formula & space group & case & theory & remark & calculated band gap [eV] & measured \\
\hline
elpasolite Cs$_{2}$NaYbCl$_{6}$ & - & biaxially strained by +1.2% in the (001) plane & SOGGA11-X & 4f levels left out & 8.30 & Cs2NaYbCl6 (Fm-3m): optical gap 4.12 eV (nanostructure, UV-vis absorption) \\
Ge5 N8 Si1 & Pm, monoclinic & sheared by +1.8% between the [001] and [010] axes & M06-2X & - & 7.50 & - \\
Mg7Zn & P-6m2 & - & rVV10 & - & 0.00 & - \\
Ba2 Bi2 Zn1 & Ibam, orthorhombic & uniaxial [010] strain of -2.4% & HSE & - & 0.48 & - \\
MnAl2B2 & P4/mbm & - & HSE & - & 0.00 & - \\
tetragonal tungsten(VI) oxide & P4/ncc, tetragonal & +3.6% strain along the [100] axis, no transverse cell relaxation & HSE & - & 1.58 & WO3 (P21/c): band gap 2.7 eV (n-type) \\
Co1 In3 Pt2 & P$\bar{3}$m1, trigonal & - & HSEsol & - & 0.00 & - \\
Ga2 Hf1 Mg1 O6 & R3, rhombohedral & uniaxial [0001] strain of +3% & HSE & - & 5.17 & - \\
octahydridosilsesquioxane (Si2O3H2) & R-3 & - & rev-vdW-DF2 & - & 6.13 & - \\
UWB4 & Cmmm & +1% biaxial strain in the (001) plane & HSE & - & 0.00 & - \\
Al4 As1 Bi6 In3 & R3m, rhombohedral & uniaxial [0001] strain of -0.8% & GGA-PBEsol & - & 0.00 & - \\
Cu7 Sn1 & Fm$\bar{3}$m, cubic & - & GGA-PBEsol & - & 0.00 & - \\
Cu2 Se2 Si1 Te2 Zn1 & C2, monoclinic & - & PBE0 & - & 2.02 & - \\
Fe3 Mo1 & Cmcm, orthorhombic & - & r²SCAN & doubtful & 0.00 & - \\
Nb5Se4 & I4/m & -1.5% uniaxial strain along [100] & GGA-PBEsol & - & 0.00 & unstrained Nb5Se4 (I4/m): band gap 0 eV (a metal, no gap) \\
gamma-palladium chloride & P2$_{1}$/c, monoclinic & - & HSE & - & 2.09 & - \\
As1 Ga2 P1 & P$\bar{3}$m1, trigonal & lattice fixed to that of Al$_{2}$PAs & GGA-PBEsol & - & 0.00 & unstrained As1 Ga2 P1 (alloy, F-43m): band gap 2.0 eV (300 K) \\
BaPb2Te3 & P-3m1 & -1% biaxial strain in the (0001) plane & HSE & - & 1.82 & - \\
Al2 As3 Ga2 P1 & P3m1, trigonal & - & HSE & - & 1.91 & - \\
BaCuGa3 & I4mm & +2.4% biaxial strain in the (001) plane & DFT-LDA & - & 0.00 & - \\
Re2GaC & P63/mmc & - & HSE & - & 0.00 & - \\
Be2 Hg3 Se2 Te3 & R3m, rhombohedral & - & SCAN & - & 0.00 & - \\
SrCaPd2CuGe3 & P1 & - & HSE & - & 0.00 & - \\
copper(I) tetracyanoborate & P$\bar{4}$3m, cubic & biaxially strained by +2% in the (110) plane & HSE & - & 4.73 & - \\